Computed values

We ran DFT-PBEsol on cubic potassium hexachlororhenate (uniaxial strain ε = +1.5% along [001]) (remark: not the ground state) and found that its magnetic moment is 0.33 μB/atom.

When tetragonal Ni6CuAgIn4 [I4/mmm] is calculated with DFT-PBEsol, the volume is 14.0 Å³/atom.

We ran DFT (LDA) on monoclinic Hf4Pt3Pd [Pm] and found that its formation energy is -1.05 eV/atom.

We ran DFT (r2SCAN) on MoIrCuAl5 [P3m1] and found that its density is 6.682 g/cm³, its mean distance to the nearest neighbour is 2.530 Å, its lattice constant a is 4.201 Å, its lattice constant c is 7.911 Å and its mean distance from the Mo site to its 14 nearest neighbours is 2.823 Å.

In experiments on LaMnO3 (Pnma), the volume is 12.24 Å³/atom (298 K, diffraction). We ran LAK on cubic lanthanum manganite and found that its volume is 12.2 Å³/atom.

When tetragonal BaVSe2H [P4/mmm] is calculated with PBEsol+DMFT (remark: not the ground state), the largest lasting moment of a d shell in the paramagnet is 2.083 μB and the largest instantaneous moment of a d shell is 2.493 μB.

When Ni2BC [Pm] is calculated with OFR2, the calculated band gap is 0.00 eV.

We ran DFT-PBEsol on α-cesium perrhenate [I41/amd] and found that its static dielectric constant is 6.6.

When Al4BN4P [R3m] is calculated with DFT-PBEsol, the formation energy is -0.83 eV/atom.

When C6H4Te4 [P21/c] is calculated with rVV10 (remark: doubtful: the gap is so narrow that the bands may be inverted), the hole mass (harmonic mean over directions) is 0.689 m_e.

We ran CHGNet 0.3.0 (machine-learned potential) on Ti2PtCuAl2 [P-6m2] and found that its volume is 15.2 Å³/atom.

When tetragonal SnSi5C6 [P-4m2] is calculated with DFT (r2SCAN), the lattice constant a is 3.154 Å, the lattice constant c is 13.47 Å, the density is 4.104 g/cm³ and the mean distance to the nearest neighbour is 1.917 Å.

We ran DFT (r2SCAN) on cubic LaN2 [Fm-3m] and found that its density of states within about 0.2 eV of the Fermi level is 1.393 states/eV per atom and its mean Fermi velocity is 3.020 10⁵ m/s.

We ran DFT (r2SCAN) on cubic ScNi4Zn [F-43m] and found that its density of states within about 0.2 eV of the Fermi level is 0.583 states/eV per atom.

When tetragonal Ba3ZnP2O [P4/mmm] (at 1.5 GPa) is calculated with DFT (r2SCAN), the electron effective mass is 0.47 m_e.

We ran PBEsol+DMFT on tetragonal CaNi2As2 [P4/nmm] and found that its largest lasting moment of a d shell in the paramagnet is 0.104 μB, its largest instantaneous moment of a d shell is 0.982 μB and its mass enhancement of the quasiparticles is 1.312.